Calculated properties

| Compound | Symmetry | System | lab value | Functional | Remark | Result |
|---|---|---|---|---|---|---|
| rhombohedral MgGeBr6 | R3, #146 | freestanding sheet, 1L nanosheet | - | hybrid DFT (HSE06) | - | theoretical Eg (direct) 2.668 eV |
| hexagonal palladium silicide | - | - | - | DFT (PBE) | - | electronic DOS in a window of about ±0.4 eV centered on the Fermi energy 0.205 states/eV per atom |
| B1 lead telluride | - | V_Te[0], 32-atom simulation cell, Te-rich chemical potentials | - | MACE-MPA-0 (machine-learned potential) | - | defect formation enthalpy ΔHf 1.67 eV |
| tetragonal KAu4Sn2 | I4/mcm, #140 | - | - | r²SCAN+rVV10 | - | electronic DOS in a window of about ±0.4 eV centered on the Fermi energy 0.331 states/eV per atom |
| cubic spinel zinc indium sulfide | - | - | a = 10.622 Å | DFT (PBE) | - | a-axis lattice constant 10.74 angstrom |
| monoclinic HfTiSiGe | Pm, #6 | - | - | DFT (PBEsol) | - | volume per atom 16.2 Å^3/atom |
| monoclinic ZrSn2SiO8 | Cm, #8 | - | - | RPBE | doubtful: it includes the strain energy of another functional's geometry | mixing energy relative to ZrSi3O8 and ZrSn3O8 in the Fmm2 structure 7.277 meV/atom |
| cubic Li2AuCd | Fm-3m, #225 | In_Cd, substituted fraction x = 1/8 | - | DFT (PBEsol) | - | energy of substitution -0.08 eV |
| Ruddlesden–Popper Sr3Ti2O7 | I4/mmm | La substituting for Sr (12-fold site), 1 in 6 | - | LAK | doubtful: the moment doesn't fit the electron count, so bands are partly filled on this k-mesh | net spin magnetic moment per cell 0.750 Bohr magnetons; highest spin moment of any atom 0.176 Bohr magnetons |
| (10-10)-oriented hcp zinc surface | P63/mmc, #194 | 9.0 Å thin film | Zn (P63/mmc): work function = 4.31 eV (293 K, photoelectric threshold) | DFT (PBEsol) | - | workfunction 4.40 eV |
| Ge4SnSiN8 | P1 | - | - | RPBE | - | theoretical largest energy gap near the Fermi level 1.466 eV; theoretical energy gap between occupied and unoccupied states 1.466 eV |
| (1 0 0)-oriented tetragonal In2GaP3 surface | I-4m2, #119 | 8.1 Å thin film | - | PBE+D3(BJ) | - | EA 4.00 eV |
| Pt2SSe3 | P3m1 | Sb substituting for S, 1 in 4 | - | PBE+D3(BJ) | - | energy of substitution 0.10 eV |
| (1 0 0)-oriented tetragonal zirconium silicon sulfide surface | P4/nmm, #129 | 8.8 Å thin film | - | hybrid DFT (HSE06) | - | workfunction 4.30 eV |
| trigonal MoSeTe | P-3m1, #164 | freestanding sheet, 4-layer slab | - | PET-OMat-S+D3(BJ) (machine-learned potential) | - | energy of cleavage 0.54 J m⁻² |
| cubic Nb4Co4SnPb3 | P-43m, #215 | - | - | PW91 | - | theoretical band gap 0.97 eV |
| (10-11)-oriented rhombohedral PdNi4 surface | R-3m, #166 | 4.4 Å thin film | - | DFT (PBEsol) | - | electronic DOS in a window of about ±0.2 eV centered on the Fermi energy 1.794 states/eV per atom; spin polarisation in the vicinity of the Fermi level -79.86 %; highest spin moment of any atom 0.874 Bohr magnetons |
| (11-20)-oriented theta-tantalum nitride surface | - | 8.8 Å thin film | TaN (phase not stated): work function = 4.3 eV (film, approximate, gate metal) | DFT (PBEsol) | - | workfunction 4.52 eV |
| thortveitite-type indium disilicate | - | - | volume = 11.89 Å³/atom (300 K, diffraction) | DFT (PBEsol) | - | volume per atom 12.1 Å^3/atom |
| monoclinic In2Ga3AlN6 | Pm, #6 | - | - | DFT (PBE) | - | hole effective mass (harmonic mean over directions) 0.283 m_0 |
| monoclinic AlGa3O6 | Cm, #8 | - | - | revPBE+D3 | - | mixing energy relative to Al2O3 and Ga2O3 in the C2/m structure -1.862 meV/atom |
| orthorhombic CoZn4O5 | Immm, #71 | - | - | MACE-MPA-0 (machine-learned potential) | - | Hill shear modulus 60.20 GPa; Young's modulus (Voigt–Reuss–Hill average) 161.4 GPa |
| TlTaS3 | Pnma | (010) surface, 3.5 Å film | - | DFT (r2SCAN) | - | average nearest-neighbor distance 2.400 angstrom; separation of the film's two opposite outermost atomic planes 2.736 angstrom; separation of the closest pair of atoms 2.221 angstrom |
| trigonal NbWS3Se | P3m1, #156 | O_i[0], 24-site supercell | - | PBE+D3(BJ) | - | electronic DOS in a window of about ±0.4 eV centered on the Fermi energy 0.226 states/eV per atom |